crystal  symmetry  case  functional  remark  result  measured
CaZn(CO3)2  R-3  -  the study of doping limits (r2SCAN, against HSE06's band edges)  -  n-type doping limit below the conduction-band bottom 2.02 eV  -
La9Ni5O19  Pmma  -  r2SCAN meta-GGA  -  formation energy -2.90 eV per atom  -
NdMn4Al8  I4/mmm  -  r2SCAN meta-GGA  -  bulk modulus 93 GPa  -
TiV2O4  Fd-3m  (210) surface  r2SCAN+U  -  surface energy 1.72 J/m²  -
Ba3Rh4Ge16  I4/mmm  -  r2SCAN+rVV10  -  volume 20.6 Å³ per atom  volume 20.64 Å³/atom (293 K, diffraction)
Ba2SrWO6  C2/m  -  DD-r2SCANH with spin-orbit coupling  -  excess of the least direct gap over the band gap by DD-r2SCANH 0.14 eV  -
AgSbTe  C2/m  (20-1) slab  r2SCAN+rVV10  perhaps lowered by a distortion  surface energy 0.32 J/m²  -
AgHgBr3  P2_1/m  (010) slab  r2SCAN+D4  may be polar  surface energy 0.30 J/m²  -
hexagonal Ti5Si3  -  -  a learned potential, on slabs that it relaxed and DFT didn't  -  mean surface energy of the equilibrium shape, from slabs that a learned potential relaxed and DFT didn't 2.47 J/m²; share of the equilibrium shape on its main form of face, from slabs that a learned potential relaxed and DFT didn't 30 %; flatness of the equilibrium shape, from slabs that a learned potential relaxed and DFT didn't 1.15; elongation of the equilibrium shape, from slabs that a learned potential relaxed and DFT didn't 1; sphericity of the equilibrium shape, from slabs that a learned potential relaxed and DFT didn't 0.97  -
SrSiF6  Fm-3m  -  r2SCAN+rVV10  -  density 2.79 g/cm³; energy above competing phases 78 meV/atom; cohesive energy 5.26 eV/atom  -
Sc2In4O9  P-3c1  -  r2SCAN meta-GGA  -  density 6.18 g/cm³; energy above competing phases 41 meV/atom; cohesive energy 5.36 eV/atom  -
Sc2GeSe  R-3m  neutral V_Se defect  r2SCAN with the RPA's correction  -  energy of a vacancy of Se with the RPA's correction 4.59 eV  -